CrSn₂ in P6₄22 was studied in PBE (remark: not the ground state), where its volume equals 21.7 A^3/atom. As measured, CrSn2 (Fddd) has a volume of 19.60 Å³/atom (diffraction).

Within PBE, Li₂TiMoO₆ in R3 is found to have a volume of 10.4 A^3/atom.

Within PBEsol, B₂NP in R3m is found to have a volume of 8.7 A^3/atom.

BaSnZrNbO6 in P4mm was studied in PBE, where its volume equals 14.4 A^3/atom.